Computed values

- γ-nickel orthosilicate, ferromagnetic order: DFT (PBE) formation energy -1.5 eV/atom; vs experimental value: Ni2SiO4 (Fd-3m): formation enthalpy = -1390 kJ/mol (powder, 298.15 K)
- SiO2 [I41/amd]: DFT (PBE) energy relative to the P213 phase 237.5 meV/atom
- Cr2Ti3N5 [C2/m], (010) biaxial strain, ε = +0.8%: DFT (PBEsol) longest Ti–X distance (X = first-shell neighbor) 2.155 Å, lattice strain perpendicular to the (010) planes -0.377 %
- CuTi [P4/nmm], (001) biaxial strain, ε = -1.5%: DFT (PBE) mean atomic volume 14 Å³/atom; vs experimental value: unstrained CuTi (P4/nmm): volume = 14.22 Å³/atom (diffraction)
- boron nitride [P-6m2]: HSE06 hybrid DFT theoretical direct band gap 5.777 eV; vs experimental value: BN (hexagonal (layered), P63/mmc): smallest direct gap = 6.42 eV (film, 300 K, photocurrent excitation spectroscopy)
- In2NSb [P-4m2]: r2SCAN meta-GGA average Fermi velocity 4.553 10⁵ m/s
- SnGeBi4Te8, 2D form: PBE+D3(BJ) (remark: doubtful) electron affinity (EA) 5.0 eV
- Ni5PtSi3 [Amm2], (001) biaxial strain, ε = +1.2%: DFT (PBEsol) mean atomic volume 12 Å³/atom
- AuInO [Cmme]: DFT (PBE) (remark: doubtful) near-Fermi-level density of states (DOS, window half-width ≈ 0.2 eV) 0.088 states/eV per atom
- yttrium niobate [P2_1]: TPSS mean atomic volume 12 Å³/atom; vs experimental value: YNbO4 (C2/c): volume = 12.36 Å³/atom (diffraction)
- Zr2HfSiO8 [I-4]: DFT (PBE) density ρ 6.574 g/cm^3, nearest-neighbor distance averaged over all atoms 1.894 Å, lattice constant a 4.983 Å, lattice constant c 10.52 Å, ⟨d⟩ from the Si site to its 4 NNs 1.678 Å
- InScN2 [R-3m], [0001] axis strained uniaxially by +1.5%: DFT (PBE) direction-averaged hole mass mh (harmonic mean) 0.428 m_0, energy relative to the unstrained structure 2.640 meV/atom, uniaxial normal stress (compression negative) 4.789 GPa
- FeOCl-type zirconium nitride bromide, in the unit cell of ZrNI: PBE+D3(BJ) (remark: without LO-TO splitting) highest phonon wavenumber at q = 0 (without LO–TO splitting) 623 cm⁻¹
- titanium dioxide [P3_221], [1-100] axis strained uniaxially by -1.6%: PBEsol+U theoretical direct band gap 3.932 eV; vs experimental value: unstrained TiO2 (anatase, I41/amd): smallest direct gap = 3.5 eV
- tellurium monoiodide, 2D form, ε_biax = +1.5% in plane: PBE+D3 electron affinity (EA) 4.3 eV
- Sn2Cd3Pt3 [Pm]: MACE-MPA-0 (machine-learned potential) (remark: doubtful: it relaxed to a cell whose proportions differ from the given one's by over 8%) lowest Γ-point phonon frequency excluding acoustic modes (imaginary reported as negative) 49.83 cm⁻¹